Computed values

Q: What does hybrid DFT (HSE06) give for LaAuO2 in Pnnm (+1.5% biaxial strain in the (010) plane, other dimensions held)?
A: The computed electronic band gap is 3.47 eV.

Task: estimate the MS-B86bl result for PtNi4In intermetallic in P-6m2.
Answer: computed electronic band gap 0.00 eV

Task: estimate the PBEsol+D3(BJ) result for LaAu2Zn2 intermetallic in I4/mmm.
Answer: computed electronic band gap 0.00 eV

Q: What does DFT (r2SCAN) give for a two-dimensional (2D) nanosheet of zirconium triselenide (ZrSe3) (+1.2% biaxial strain in its plane)?
A: The computed electronic band gap is 1.04 eV.

Task: estimate the hybrid DFT (HSE06) result for MoIr3 in Cmcm.
Answer: computed electronic band gap 0.00 eV

Q: What does DFT (r2SCAN) give for Zn2Ga3AlO8 (zinc gallium aluminum oxide) in R-3m (+3.6% shear strain between [1-100] and [0001])?
A: The computed electronic band gap is 3.50 eV.

Q: What does PBEsol+DMFT give for MnNi3Al2 in P-3m1?
A: The computed electronic band gap is 0.00 eV.

Q: What does DFT (LDA) give for Ti4IrNi3 intermetallic in R-3m (-0.8% biaxial strain in the (0001) plane)?
A: The computed electronic band gap is 0.00 eV.

Task: estimate the DFT-PBEsol result for MgTlO6Br in P-31m.
Answer: computed electronic band gap 0.00 eV

Q: What does hybrid DFT (HSE06) give for Mg3Hg2SeTe4 in R3m?
A: The computed electronic band gap is 1.19 eV.

Q: What does HSE06+D3 give for Ge2S3H2 in R-3 (+1.5% biaxial strain in the (0001) plane)?
A: The computed electronic band gap is 3.73 eV.

Q: What does hybrid DFT (HSE06) give for Ba2Pb2Sb2O in I4/mmm?
A: The computed electronic band gap is 0.00 eV.

Task: estimate the DFT (r2SCAN) result for Ca2Au5Al2 intermetallic in P4/mmm (+1% biaxial strain in the (100) plane, other dimensions held).
Answer: computed electronic band gap 0.00 eV

Q: What does GW (G₀W₀@PBE) give for GeSi3 in P-4m2?
A: The computed electronic band gap is 0.85 eV.

Task: estimate the evGW0@PBEsol result for Ge2Bi2Te5 in Cm (+0.8% biaxial strain in the (100) plane).
Answer: computed electronic band gap 0.44 eV

Q: What does hybrid DFT (HSE06) give for scandium disilicide (ScSi2) in I4/mmm?
A: The computed electronic band gap is 0.00 eV.

Task: estimate the rMS-RPBEl result for Ge3Si4C3 in R3m (+4.5% uniaxial strain along [11-20]).
Answer: computed electronic band gap 0.00 eV

Task: estimate the DFT (r2SCAN) result for BaFeO2H in P4/mmm (spins up-up-down).
Answer: computed electronic band gap 0.00 eV

Q: What does hybrid DFT (HSE06) give for Ga4Si2TeSe in I-4 (at 1 GPa)?
A: The computed electronic band gap is 1.31 eV.

Q: What does BLYP give for Co2Al3 intermetallic in I4/mmm (at 4.5 GPa)?
A: The computed electronic band gap is 0.00 eV.

Q: What does DFT (r2SCAN) give for VCu2Ge (vanadium copper germanide) in I4/mmm (+2% uniaxial strain along [110])?
A: The computed electronic band gap is 0.00 eV.

Task: estimate the revM11 result for MgCdTe2 in Amm2.
Answer: computed electronic band gap 6.28 eV

Task: estimate the hybrid DFT (HSE06) result for MnPd2Al4 intermetallic in R-3m (spins alternating (0001) planes).
Answer: computed electronic band gap 0.00 eV

Q: What does evGW0@r²SCAN give for CsK2Cu3C6 (cesium potassium copper carbide) in C2/m?
A: The computed electronic band gap is 3.57 eV.

Task: estimate the DFT (r2SCAN) result for MgCdZn4Se6 (magnesium cadmium zinc selenide) in P3m1.
Answer: computed electronic band gap 1.49 eV

Task: estimate the DFT-PBEsol result for VCoSi (vanadium cobalt silicide) in Pnma (+5.4% shear strain between [100] and [010]).
Answer: computed electronic band gap 0.00 eV

Q: What does evGW0@r²SCAN give for MgTiCl6 (magnesium titanium chloride) in P-3?
A: The computed electronic band gap is 4.75 eV.

Q: What does HSE06+D3(BJ) give for Al4S2Se3Te in Pm?
A: The computed electronic band gap is 0.65 eV.

Q: What does HSE06+D3 give for CH3N3O2Se in P-1 (-0.8% biaxial strain in the (010) plane)?
A: The computed electronic band gap is 5.12 eV.

Task: estimate the rev-vdW-DF2 result for Ru2SiGe in P-3m1.
Answer: computed electronic band gap 0.00 eV
Measurements on RuSi0.5Ge0.5 (alloy, P213) find a band gap of 0.2 eV (electrical transport).

Q: What does r²SCAN+rVV10 give for PbTa2O2F8 in P-1 (on the lattice of PbV2O2F8) (remark: doubtful: it relaxed to a cell whose proportions differ from the given one's by over 8%)?
A: The computed electronic band gap is 4.70 eV.

Q: What does DFT (r2SCAN) give for Sr2ReCdO6 (strontium rhenium cadmium oxide) in Fm-3m?
A: The computed electronic band gap is 0.00 eV.